Calculated properties

formula; space group; system; theory; remark; result; measured
hafnium nickel germanide HfNiGe; F-43m; -; r2SCAN; without LO-TO splitting; maximum zone-center phonon frequency (no LO-TO splitting) 248 1/cm; -
wurtzite indium phosphide; P6_3mc; uniaxial strain ε = +1% along [0001]; r2SCAN; -; "unit cell dimension a 4.160 Å; c-axis lattice parameter 6.913 Å; mass per unit volume 4.672 g cm⁻³; avg. NN distance rNN 2.558 Å; shortest In–neighbor distance in the first coordination shell 2.558 Å; maximum distance from In to its first-shell neighbors 2.576 Å"; "InP (P63mc): a = 4.142, c = 6.801 Å (nanostructure, X-ray diffraction); unstrained InP (zincblende, F-43m): density = 4.78 g/cm³"